## ordered GaSe0.5S0.5, atomically thin sheet, uniaxial strain εxx = +2%, x ∥ shortest lattice vector
PET-OMat-S (machine-learned potential) results
strain energy Es: 2.309 meV atom⁻¹
in-plane uniaxial stress (+ tensile, − compressive): 1.240 N/m

## tantalum pentoxide in Cmmm
PBE results
enthalpy of formation: -2.84 eV per atom
observed: Ta2O5 (phase not stated): formation enthalpy -2040 kJ/mol, or -3.02 eV/atom (298 K)

## Pb3Ti2SnO9 in Cm, +4.5% shear strain between [001] and [010]
PBE results
directionally averaged hole effective mass (harmonic mean): 0.532 m₀

## NiPd in R-3m
PBE results
V/N: 13.4 Å³/atom

## CoZnTe2 in P3m1, biaxially strained by -0.75% in the (11-20) plane
PBE results
V/N: 26.8 Å³/atom

## ordered In0.8Ga0.2Sb in R3m, P = 6 GPa
PBE results
lattice parameter a: 4.452 angstrom
unit-cell parameter c: 54.65 angstrom
crystal density: 6.042 g/cc
avg. NN distance rNN: 2.710 angstrom
d_min(Sb–first shell): 2.604 angstrom
longest Sb bond length in the first coordination shell: 2.764 angstrom

## copper(II) sulfide in Fm-3m
r2SCAN+D3(BJ) results
enthalpy of formation: -0.24 eV per atom
observed: CuS (covellite, P63/mmc): formation enthalpy -53.1 kJ/mol (298.15 K)

## Cu5Ge2 in R-3m, biaxially strained by -2.4% in the (0001) plane
PBE results
computed bandgap energy: 0.00 eV

## NbSnPtS6 in Cm, -2.4% biaxial strain in the (010) plane
PBE+D3(BJ) results
V/N: 19.1 Å³/atom

## ordered ZnS0.6Se0.4 in R3m
optB88-vdW results
V/N: 21.8 Å³/atom

## ordered In0.5Ga0.5As0.75Sb0.25 in Cm
LDA results
remark: without LO-TO splitting
ω_max(Γ): 258 cm⁻¹

## ordered HfS0.5Se1.5 in P3m1
rev-vdW-DF2 results
min. optical phonon freq. at Γ (imag. as negative): 26.10 cm⁻¹

## KSrVO4 in Pnma
PBE results
V/N: 16.1 Å³/atom
observed: volume 15.30 Å³/atom (diffraction)

## Sb2GeO5 in Cmc21
MACE-MPA-0+D3(BJ) (machine-learned potential) results
V/N: 14.5 Å³/atom

## PbSrTi2O6 in P4mm, at the lattice parameters of BaSrTi2O6
r2SCAN results
remark: doubtful
electron effective mass: 0.74 m₀

## OsFe3B4 in Pm
PET-OMat-S (machine-learned potential) results
B0: 238 GPa

## BaSc2HfO6 in P4/mmm, at the lattice parameters of BaAl2HfO6
r2SCAN results
electron effective mass: 0.51 m₀

## OsFe3B8 in Amm2, at the lattice parameters of OsRu3B8
PBE results
mean density of states in a window of roughly ±0.4 eV centred on EF: 0.377 states/eV per atom

## HoPtBi in P42/mmc
SevenNet-l3i5 (machine-learned potential) results
energy relative to the F-43m ordering: 222.3 meV atom⁻¹

## alpha-germanium selenide
HSE06 results
computed bandgap energy: 1.18 eV
observed: band gap 1.1 eV (orthorhombic, indirect)

## germanium dioxide in I41/amd
PBE results
remark: without LO-TO splitting
ω_max(Γ): 769 cm⁻¹
observed: GeO2 (rutile-type, P42/mnm): highest zone-centre phonon 873 cm⁻¹ (300 K, micro-Raman spectroscopy)

## HfNb2C2Si in P3m1
MACE-MPA-0 (machine-learned potential) results
stiffness matrix element C44: 81.38 GPa

## MgMnO2 in R-3m
PBE results
remark: not the ground state
largest single-site spin moment (m_max): 4.444 μ_B

## TiGeO4 in F-43m, on the lattice of SiGeO4
PBEsol+U results
remark: doubtful
electron effective mass: 0.66 m₀